- Mg<sub>6</sub>Pd<sub>2</sub>In (Immm, #71): DFT-r2SCAN ratio of absorption cross-section to particle volume for a small sphere suspended in water at wavelengths of 400 to 700 nm 15 μm²/μm³, ratio of absorption cross-section to particle volume for a small sphere suspended in water at wavelengths of 700 to 1350 nm 2.5 μm²/μm³
- FeTiTe<sub>3</sub> (P2<sub>1</sub>/m, #11): r2SCAN+rVV10 shifted to the HSE06 gap n (λ = 589 nm, E at 22° to c) 2.61, real part of the refractive index at 589 nm with the electric field 22° off the b axis 3.21, n(589 nm) for E ⊥ bc 3.52
- Nb<sub>5</sub>MoRu<sub>2</sub> (I4/mmm, #139): DFT-r2SCAN ratio of absorption cross-section to particle volume for a small sphere suspended in water at wavelengths of 400 to 700 nm 9.4 μm²/μm³, ratio of absorption cross-section to particle volume for a small sphere suspended in water at wavelengths of 700 to 1350 nm 2.5 μm²/μm³
- Ba<sub>6</sub>Nb<sub>2</sub>O<sub>11</sub> (P1, #1): DFT-r2SCAN m<sub>e</sub>* at 30° from the (010) plane normal 1.1 m_0, m<sub>e</sub>* at 30° from a 2.9 m_0, effective mass of electrons at an angle of 5° to the normal of the ab plane 31 m_0
- tin antimonide (I4mm, #107): r2SCAN+rVV10 volume per atom 29.8 A^3/atom [lab value: SnSb (Fm-3m): volume = 28.79 Å³/atom (diffraction)]
- SrAl<sub>2</sub>Si<sub>2</sub> (P-3m1, #164): DFT-r2SCAN volume per atom 22.6 A^3/atom
- Ba<sub>2</sub>NiAu (Amm2, #38): DFT-r2SCAN calculated E<sub>g</sub> 0.00 eV
- Pd<sub>4</sub>Ag<sub>4</sub>Au (I4/mmm, #139): DFT-r2SCAN n(Pd 4d) per atom summed over filled states 9.5, band center ε_4d − E<sub>F</sub> of occupied Pd states -2.00 eV, n(Ag 4d) per atom summed over filled states 9.9, band center ε_4d − E<sub>F</sub> of occupied Ag states -4.31 eV, n(Au 5d) per atom summed over filled states 9.8, band center ε_5d − E<sub>F</sub> of occupied Au states -4.09 eV